Simulation summary

HSE06@PBE run on tetragonal yttrium oxychloride, (100) surface plane, film thickness 9.7 Å finished: calculated E_g = 5.73 eV
PBEsol run on Ti₂CoAu [P2₁/m] finished: calculated E_g = 0.00 eV
AK13 run on Hf2ZrTiPt4S16 [C2/m] finished: calculated E_g = 1.24 eV
HSE12 run on PtNiZn₃ [C2/c], (010) surface plane, film thickness 13.6 Å finished: calculated E_g = 0.00 eV
HSE06 run on TlPO3 [P21/c], (001) surface, 12.1 Å film finished: calculated E_g = 5.22 eV
GW (G0W0@PBEsol) run on Be₂ZnSe₃ [Cc] finished: calculated E_g = 3.55 eV
GAM run on ZrTi₂Ru₃ [P4/mmm], (110) surface plane, film thickness 6.6 Å finished: calculated E_g = 0.00 eV
HSE06 run on Ag₂Cu₇ [C2/m], (100) surface plane, film thickness 10.4 Å finished: calculated E_g = 0.00 eV
SOGGA11-X run on Cd₂SnSe₃S [P1] finished: calculated E_g = 3.44 eV
WC run on TaW₃ [Immm], (010) surface plane, film thickness 9.0 Å finished: calculated E_g = 0.00 eV
r2SCAN run on Sn₃GeSi₂ [Cm], (010) surface plane, H-terminated 6.4 Å slab finished: calculated E_g = 1.53 eV
HSE06 run on In₃AlN₃P [Cm], (010) surface plane, film thickness 10.7 Å finished: calculated E_g = 0.87 eV
r2SCAN run on Ru₂ZnAl₃ [P4/mmm], (110) surface plane, film thickness 8.8 Å finished: calculated E_g = 0.00 eV
WC run on MgCu₃Zn₂ [P6₃/mmc], (101̄0) surface plane, film thickness 10.8 Å finished: calculated E_g = 0.00 eV
HISS run on lanthanum orthoantimonate [C2/c], (001) surface plane, film thickness 10.2 Å finished: calculated E_g = 4.63 eV
HSE03 run on CaSn2Te3 [Immm] finished: calculated E_g = 0.83 eV
HSE12s run on Ta₄W₃Mo₄ [C2/m] finished: calculated E_g = 0.00 eV
HSE06 run on Sc₄PdIn₃ [P4/mmm], (110) surface plane, film thickness 11.6 Å finished: calculated E_g = 0.00 eV
HSEsol run on VMo4GeSi2 [I4/mcm], (101) surface, 8.6 Å film finished: calculated E_g = 0.00 eV
LDA run on HfNi₂Te₃ [C2/m], (001) surface plane, film thickness 14.2 Å finished: calculated E_g = 0.00 eV
HSE06 run on MgPb₃S₄ [C2/m] finished: calculated E_g = 1.16 eV
HSE06 run on beryllium oxide [P6₃/m], (0001) surface plane, film thickness 8.3 Å finished: calculated E_g = 7.47 eV; vs measured: bulk BeO (wurtzite, P63mc): band gap = 10.6 eV
PBEsol run on Rb₂TcCl₂Br₄ [I4/mmm], (101) surface plane, film thickness 11.7 Å finished: calculated E_g = 0.00 eV
rev-vdW-DF2 run on Ta₅Ga₃ [I4/mcm], (101) surface plane, film thickness 11.3 Å finished: calculated E_g = 0.00 eV
HSE06 run on ScNiAl [P6̄2m], (101̄0) surface plane, film thickness 17.7 Å finished: calculated E_g = 0.00 eV
B3LYP run on In₂Al₅GaTe₄S₄ [Cm] finished: calculated E_g = 1.12 eV
HSE06+D3(BJ) run on Mo₂S₂SeTe [Pm] finished: calculated E_g = 1.21 eV
r2SCAN run on TiRhPtAu [I4̄m2], (100) surface plane, film thickness 11.9 Å finished: calculated E_g = 0.00 eV
HSE06 run on TiMo8 [I4/mmm], (100) surface, 9.4 Å film finished: calculated E_g = 0.00 eV
PBEsol run on PtNi₃ [C2/m], (010) surface plane, film thickness 6.5 Å finished: calculated E_g = 0.00 eV
HSE06+D3(BJ) run on La₂PbI₂ [P3̄m1], isolated sheet, 3 ML finished: calculated E_g = 0.52 eV
HSE06 run on strontium zinc oxide [Pnma] finished: calculated E_g = 3.81 eV; vs measured: SrZnO2 (Pnma): band gap = 3.95 eV (nanostructure, optical absorption edge)